DFT results

tetragonal UAu₂Pb (I4/mmm, No. 139); r2SCAN; formation energy: -0.36 eV per atom
LuRh2B2C (I4/mmm); r2SCAN; formation energy: -0.61 eV per atom
monoclinic ScGeO₂N (C2/m, No. 12); HSE06; formation energy: -2.02 eV per atom
La2IrAu (Fm-3m); r2SCAN+rVV10; formation energy: -0.73 eV per atom
tetragonal CsPtSi (P4/nmm, No. 129); PBE; formation energy: -0.44 eV per atom
ThTc (Cmcm); PBE; formation energy: -0.04 eV per atom
monoclinic FeCoP₄ (P2₁/c, No. 14); r2SCAN; formation energy: -0.46 eV per atom
SnSe (Cmc21); r2SCAN+rVV10; formation energy: -0.47 eV per atom; vs experiment: SnSe (Pnma): formation enthalpy = -94.1 kJ/mol (298 K)
orthorhombic LaWN₃ (lanthanum tungsten nitride) (Pna2₁, No. 33); r2SCAN+rVV10; formation energy: -1.28 eV per atom
rhombohedral La₂PaPO₄ (R-3m, No. 166); r2SCAN; formation energy: -3.42 eV per atom
hexagonal CePd₂Ga₃ (P6/mmm, No. 191); r2SCAN; formation energy: -0.78 eV per atom
Zr2TlP (R-3m); r2SCAN+rVV10; formation energy: -0.92 eV per atom
tetragonal RhIr₄CuIn₂B₂ (P4/mbm, No. 127); r2SCAN; formation energy: -0.21 eV per atom
rhombohedral TlOCl (thallium oxychloride) (R-3m, No. 166); r2SCAN+rVV10; formation energy: -0.89 eV per atom
α-gold monoselenide; r2SCAN+D4; formation energy: -0.11 eV per atom; vs experiment: AuSe (monoclinic, C2/m): formation enthalpy = -7.9 kJ/mol (298 K)
KRaBaPt (P3m1); r2SCAN+rVV10; formation energy: -0.47 eV per atom
Mg3Pd13Sb2 (I4/mmm); r2SCAN; formation energy: -0.50 eV per atom
orthorhombic Th₂Ni₅Ru₃P (Amm2, No. 38); PBE; formation energy: -0.48 eV per atom
trigonal CeHfRe₄ (P-3m1, No. 164); PBE; formation energy: -0.21 eV per atom
PbUO4 (R-3m); r2SCAN; formation energy: -2.65 eV per atom
tetragonal BaSm₂PtO₅ (P4/mbm, No. 127); r2SCAN; formation energy: -2.92 eV per atom
hexagonal ScRuGe (P-62m, No. 189); r2SCAN; formation energy: -0.85 eV per atom
hexagonal SrO (strontium oxide) (P6₃/mmc, No. 194); r2SCAN; formation energy: -2.89 eV per atom; vs experiment: SrO (Fm-3m): formation enthalpy = -592 kJ/mol (298 K, Kubaschewski thermochemical tables)
trigonal Ti₄Cd₅N₃ (P-3m1, No. 164); r2SCAN; formation energy: -1.00 eV per atom
cubic LiMgPtSb (F-43m, No. 216); r2SCAN+rVV10; formation energy: -0.65 eV per atom
monoclinic RhGeP (P2₁/c, No. 14); r2SCAN; formation energy: -0.51 eV per atom
hexagonal Hf₃Ti₂Sn₃ (P6₃/mcm, No. 193); r2SCAN; formation energy: -0.48 eV per atom
cubic NaLi₃I₄ (Pm-3m, No. 221); HSE06; formation energy: -1.33 eV per atom
PrNiGe3 (I4mm); r2SCAN; formation energy: -0.57 eV per atom
double perovskite calcium orthotellurate; PBEsol; formation energy: -2.47 eV per atom
half-Heusler HfCoSb (F-43m); r2SCAN+rVV10; formation energy: -0.71 eV per atom
monoclinic Gd₃Ni₂ (C2/m, No. 12); r2SCAN; formation energy: -0.26 eV per atom